compound; space group; system; method; remark; result; experimental value
TiAl2; Cmmm; -; PBE; -; "cell length a 3.934 angstrom; b-axis lattice constant 12.15 angstrom; lattice parameter c 4.006 angstrom; density 3.531 g/cm^3; average nearest-neighbor distance ⟨d_NN⟩ 2.732 angstrom; shortest Ti–X distance (X in the first shell) 2.732 angstrom"; "a = 3.959, b = 12.094 Å (diffraction, on the paper's own axes); TiAl2 (I41/amd): density = 3.512 g/cm³ (X-ray density)"
Cd5SSe2Te2; #160; -4.5% biaxial strain parallel to (0001); PET-OMat-S (machine-learned potential); -; volume per atom 29.9 Å3/atom; -
NiCo2Ge; #225; -; SCAN; -; calculated E_g 0.00 eV; -
GeSc2Se2Te2; I-4m2; +0.8% biaxial strain in the (001) plane; PET-OMat-S (machine-learned potential); -; volume per atom 27.3 Å3/atom; -
Cd2SeTe; #160; +2.4% biaxial strain parallel to (0001); PET-OMat-S+D3(BJ) (machine-learned potential); -; "strain energy E_s 8.224 meV/atom; average in-plane stress (tensile positive) 1.716 GPa"; -
SnSi4CGe4; #160; -; PET-MAD-S 1.6 (machine-learned potential); without LO-TO splitting; maximum zone-center phonon frequency (no LO-TO splitting) 626 cm^-1; -
BaMg2Bi2; #164; +1.5% biaxial strain parallel to (0001); PBE; -; volume per atom 35.6 Å3/atom; unstrained BaMg2Bi2 (P-3m1): volume = 33.63 Å³/atom (diffraction)
titanium dibromide; -; two-dimensional crystal, uniaxial strain of +2.4% parallel to the shortest primitive vector; r2SCAN; -; "cell length a 3.510 angstrom; b-axis lattice constant 6.176 angstrom; average nearest-neighbor distance ⟨d_NN⟩ 2.602 angstrom; thickness t measured between outermost atomic centres 3.762 angstrom; shortest Br–X distance (X in the first shell) 2.575 angstrom; largest Br–ligand distance in the first coordination shell 2.840 angstrom"; -